DFT results

Task: estimate the DFT (PBEsol) result for In4P3Sb (space group P-43m).
Answer: longitudinal sound speed in the polycrystalline material 4.329 km s⁻¹, polycrystalline transverse sound velocity 2.329 km s⁻¹ and Debye temperature derived from elastic moduli 256.4 K

Q: What does DFT (PBEsol) give for calcium antimonide (space group P-3m1)?
A: The volume is 32.0 A^3/atom.

Q: What does DFT (r2SCAN) give for HfTaC (space group P3m1)?
A: The volume is 14.9 A^3/atom.

Q: What does PET-MAD-S 1.6 (machine-learned potential) give for TiW3 (space group P4/mmm)?
A: The volume is 16.1 A^3/atom.

In the lab, ZrN (Fm-3m) shows an electron–phonon coupling constant of 0.67.
Task: estimate the DFT (PBEsol) result for rock-salt zirconium mononitride (space group Fm-3m) (remark: doubtful).
Answer: e-ph coupling constant 0.694

Task: estimate the DFT (PBEsol) result for D022 vanadium trialuminide (ε_[110] = -1.6%, uniaxial).
Answer: average strain perpendicular to the loading direction 0.181 %

Measurements on BP (F-43m) at ambient pressure find a volume of 11.77 Å³/atom (diffraction).
Q: What does GFN1-xTB (tight binding) give for wurtzite BP (space group P63mc) (at 2 GPa)?
A: The volume is 11.8 A^3/atom.

Task: estimate the DFT (PBEsol) result for AlBN2 (space group P-4m2) ((110)-plane biaxial strain: -1%).
Answer: orientationally averaged effective hole mass (harmonic average) 0.701 m_e, Voigt–Reuss–Hill shear modulus 180.1 GPa, polycrystalline Young's modulus (Hill) 444.6 GPa, ΔE vs. the undeformed cell 2.385 meV/atom and average in-plane normal stress (+ tensile, − compressive) -4.723 GPa